Calculations on CdHgS2 (P-4m2) (at 8 GPa) with r2SCAN meta-GGA yield a volume of 23.1 Å³/atom.
With HSE06 hybrid DFT, we obtain for intermetallic BaPt$_3$Ag$_2$ (No. 191) (same cell size and shape as BaPt$_3$Cu$_2$) a frequency of the lowest Γ-point optical mode (negative values denote imaginary frequencies) of 52.80 1/cm.
With MACE-MPA-0 (machine-learned potential), we obtain for tetragonal Fe$_2$B (No. 140) (P = 4 GPa) (remark: without LO-TO splitting) a maximum zone-center phonon frequency (no LO-TO splitting) of 535 1/cm.
With GGA-PBEsol, we obtain for intermetallic HfTaNb (No. 74) a bulk modulus of 162 GPa.
Calculations on intermetallic Sc$_2$AuIn (No. 123) with DFT-LDA yield a single-crystal elastic constant C33 of 115.9 GPa, a single-crystal elastic constant C44 of 61.81 GPa, a Poisson's ratio (Hill) of 0.329, a polycrystalline longitudinal elastic wave velocity v$_l$ of 4.254 km/s, an isotropic aggregate V$_S$ of 2.147 km/s and an elastic Debye temperature θ$_D$ of 266.2 K.
Calculations on InTaSe$_4$ (indium tantalum selenide) (No. 13) with MS-B86bl yield a near-Fermi-level density of states (DOS, window half-width ≈ 0.4 eV) of 0.179 states/eV per atom.
Calculations on AuYTe$_2$ (gold yttrium telluride) (No. 160) with r2SCAN+rVV10 yield a volume of 33.9 Å³/atom.
Calculations on Mg$_2$ZnO$_3$ (magnesium zinc oxide) (No. 9) with r2SCAN meta-GGA yield a volume of 11.8 Å³/atom.
With HSE06 hybrid DFT, we obtain for AcAg$_2$BS$_4$ (No. 23) (-1.2% uniaxial strain parallel to [100]) (remark: without LO-TO splitting) a maximum zone-center phonon frequency (no LO-TO splitting) of 653 1/cm.
With DFT-LDA, we obtain for intermetallic Mg$_2$NiZn$_3$ (No. 166) an E$_f$ of -0.27 eV/atom.
With AM05, we obtain for Sc3Zn2Ga (P-3m1) a volume of 18.1 Å³/atom.
Calculations on alpha-V$_2$O$_5$ (No. 59) ((100) biaxial strain, ε = -1.5%) with GGA-PBEsol yield a volume of 12.4 Å³/atom. In experiments on unstrained V2O5 (Pmmn), the volume is 12.91 Å³/atom (diffraction).
Calculations on LuInB2O6 (R-3) with r2SCAN+D3(BJ)-ATM (remark: doubtful: it includes the strain energy of another functional's geometry) yield an E$_f$ of -2.83 eV/atom.
With EV93, we obtain for Hf$_2$VSSe$_5$ (No. 156) (same cell size and shape as Hf$_2$SnSSe$_5$) a magnetic moment of 0.11 μ_B/atom.
With HSE06 hybrid DFT, we obtain for ordered WTa$_{0.5}$Nb$_{0.5}$C$_2$ (No. 47) an E$_f$ of -0.21 eV/atom.
Calculations on Al2AsSb (R3m) with r2SCAN+D4 yield a calculated minimum direct band gap of 0.888 eV.